LuHBrI (P6_3mc) by rVV10 => electron band mass 0.68 m_e
Cs2LaBiS4 (P2/m) by SG4 => harmonic average of the effective mass of holes over crystal directions 0.604 m_e
rock-salt GaTe, +2.25% shear strain between [001] and [110] by DFT-LDA => calculated E_gap 0.0 eV; vs measured: unstrained GaTe (layered, C2/m): band gap 1.66 eV (300 K)
CuGaAl (P4/nmm) by DFT-LDA => V/N 15 Å³ per atom
Ta4Pt3 (P6/mmm) by EAM (force field) => minimum optical phonon frequency ω_min at the Γ point (imaginary modes negative) 49.35 cm^-1
CaClI (C2/m), -1.5% uniaxial strain along [001] by rVV10 => minimum optical phonon frequency ω_min at the Γ point (imaginary modes negative) 41.35 cm^-1
NaAlSe2 (I4/mcm) by r2SCAN meta-GGA => V/N 23 Å³ per atom; vs measured: NaAlSe2 (C2/c): volume 24.88 Å³/atom (diffraction)
FeIr2Rh (I-4m2) by HSE06 hybrid DFT => calculated E_gap 0.0 eV
ThCr2Si2-type LaCo2P2 (I4/mmm), at 6 GPa by r2SCAN meta-GGA => V/N 15 Å³ per atom
Pb3Sn2S3Se2 (R3m) by PET-MAD-S 1.6 (machine-learned potential) => E_f -0.6 eV/atom
Pd3In (Pm-3m), -1.5% biaxial strain in the (111) plane by MACE-MPA-0 (machine-learned potential) => strain energy per atom 5.345 meV/atom, average in-plane stress (σ_xx + σ_yy)/2 (tensile > 0) -3.519 GPa
SrPbF6 (R-3), +4.5% shear strain between [1-100] and [11-20] by r2SCAN meta-GGA => avg. NN distance r_NN 2.112 Å, shortest bond length from Pb to its first coordination sphere 2.067 Å, longest Pb bond length in the first coordination shell 2.074 Å
YPd5Sb (P4/mmm) by r2SCAN meta-GGA => E_f -0.7 eV/atom
Cd4SbAsI2 (I-4) by PET-OMat-S (machine-learned potential) (remark: without LO-TO splitting) => top zone-centre optical mode 218 cm^-1
Ag2ZnGeS3Te (Cm) by HSE06 hybrid DFT => E_f -0.4 eV/atom
Ge5Si3 (Pm), +1.2% biaxial strain in the (001) plane by MACE-MPA-0 (machine-learned potential) => V/N 23 Å³ per atom
LuF3 (Pm-3m), started as Pm-3m by DFT (PBEsol) => low-frequency dielectric constant 6; vs measured: LuF3 (Pnma): static permittivity 9.629 (along b, 295 K, polarized infrared reflectance)
SnZn4Te5 (Imm2) by MACE-MPA-0 (machine-learned potential) => V/N 33 Å³ per atom
BaLa2Hg3 (P4/mmm) by PET-OMAD-S (machine-learned potential) => E_f -0.6 eV/atom
LaZnAuAg (R3m) by DFT (PBEsol) => minimum optical phonon frequency ω_min at the Γ point (imaginary modes negative) 58.88 cm^-1, basal-plane ρ_e-ph at 300 K 37.76 μΩ·cm, phonon-induced electrical resistivity in the c direction at 300 K 116.8 μΩ·cm, electron-phonon coupling strength λ 0.896, average distance an electron travels between collisions at 300 K 2.614 nm
KGaSe2 (C2/c), +0.8% biaxial strain in the (001) plane by DFT (PBEsol) => minimum optical phonon frequency ω_min at the Γ point (imaginary modes negative) 25.66 cm^-1, orientationally averaged electronic relative permittivity ε_r,∞ 4.785, directionally averaged long-wavelength refractive index 2.187
HgTlCl (P4/nmm) by PET-OMat-S (machine-learned potential) => V/N 34 Å³ per atom
ordered Ta0.25Nb0.75Mo (Pmmm), -0.8% uniaxial strain along [010] by HISS => V/N 16 Å³ per atom
Cu2HgSiSTe2Se (Cm) by PET-OMat-S (machine-learned potential) => bulk modulus 48 GPa